Crystal, Space group, System, Theory, Remark, Result, measured
Co3Ge2S2, R-3m, -, WC, -, DOS within ~0.4 eV of EF 0.612 states/eV per atom; spin polarization near EF 4.21 %; maximum site-projected spin moment 0.113 μ_B, -
rock-salt HfN, Fm-3m, "neutral Hf vacancy, 32-atom cell", LDA, -, DOS within ~0.4 eV of EF 0.285 states/eV per atom, -
ordered PtGe0.5Si0.5, Pmc2_1, -, LAK, -, DOS within ~0.4 eV of EF 0.220 states/eV per atom, -
FeCo2, -, "(001)-cut slab, t_film ≈ 8 Å, surface ∥ parent {0001}_hex, Mn replacing the outermost Fe", GGA-PBEsol, -, work function 4.9 eV, -
CrF3, R-3c, "neutral Cr interstitial, 32-atom cell", r²SCAN+rVV10, -, net spin magnetization integrated over the cell 30 μ_B; maximum site-projected spin moment 4.029 μ_B, -
MgAg (11-20) surface, R-3m, 7.5 Å thick film, LDA, -, surface energy γ 1.0 J/m², -
Ti2NbVN4, Pmmm, "H-for-N substitution (next to 2 Nb and 4 Ti), 6.25% H doping", GGA-PBE, -, DOS within ~0.4 eV of EF 0.563 states/eV per atom, -
GeSi3C3Sn (11-20) surface, P3m1, 6.7 Å thick film, LDA, -, conduction band minimum below the vacuum level 4.4 eV, -
PtPdSi2 (010) surface, Pmc2_1, 6.1 Å thick film, GGA-PBE, -, DOS within ~0.2 eV of EF 0.497 states/eV per atom, -
ordered Sn0.125Ge0.125Si0.75O2, C2, -, GGA-PBEsol, -, isotropic shear modulus μ (Hill approximation) 27.80 GPa; VRH Young's modulus 49.31 GPa; frequency of the highest optical mode at Γ in the computed cell 1179 cm^-1; formation energy referenced to the C2 phases of GeSi3O8 and SnSi3O8 0.785 meV per atom; VRH Poisson's ratio -0.113; isotropic aggregate VP 4.254 km/s, -
Pd, Fm-3m, "(111) surface, 4.5 Å film", r²SCAN, -, work function 5.2 eV, "work function 5.67 eV ((111) face, from a review of measurements)"
Ti2VN3, I4/mmm, "Fe-for-vanadium substitution, site fraction 1/5", r²SCAN, -, substitution energy 1.2 eV, -
3R-MoS2, R3m, "free-standing 2D crystal, thickness of 2 layers", PBE+D3(BJ), doubtful, conduction band minimum below the vacuum level 4.2 eV, MoS2 (P63/mmc): electron affinity 4 eV
CaHfO2Te (100) surface, I4mm, 3.8 Å thick film, r²SCAN, doubtful: it includes the strain energy of another functional's geometry, surface energy γ 0.7 J/m², -
B3Sb2As (100) surface, Imm2, 7.2 Å thick film, PBE0@PBE, -, calculated bandgap 1.7 eV, -
WMo2Si6, C222, "Ta substituting for Mo, 25% Ta", GGA-PBE, -, a-axis lattice constant 4.653 Å; unit cell dimension b 8.066 Å; unit-cell parameter c 6.593 Å; mean dopant–neighbour distance over the 10 closest atoms 2.657 Å; lattice volume change on a per-atom basis 1.331 %, -
Li2CrO3 (010) surface, Cc, 4.2 Å thick film, GGA-PBE, -, magnetic moment 0.3 Bohr magnetons per atom, -
monoclinic HfO2 (001) surface, P2_1/c, 10.4 Å thick film, GGA-PBEsol, "doubtful: the cells may differ in a second way, such as a distortion that only some of them made, so their differences needn't come from the stated change", mean NN distance 2.012 Å; minimum distance between any two atoms 1.952 Å, -
LiRuGa2, -, "(110)-cut slab, thickness ≈ 11 Å, Si substituted for the outermost Ga", LDA, -, DOS within ~0.2 eV of EF 0.438 states/eV per atom, -
WMoTe4, Pmma, -, HSE06@PBE, -, calculated bandgap 1.1 eV, -
K2PbPCl, Cmmm, "(100) surface, 9.8 Å film", GGA-PBEsol, doubtful: it includes the strain energy of another functional's geometry, surface energy γ 0.1 J/m², -
Co2NiPtSi8, P2/m, -, PET-OMat-S (machine-learned potential), -, K0 164 GPa, -
scheelite-type NaO4I (001) surface, -, 14.7 Å thick film, PBE0@PBE, -, conduction band minimum below the vacuum level 4.9 eV, -
CaMg2Sb2, -, "(0001)-cut slab, around 8 Å in thickness", HSE06@PBE, -, VBM depth below vacuum 4.3 eV, -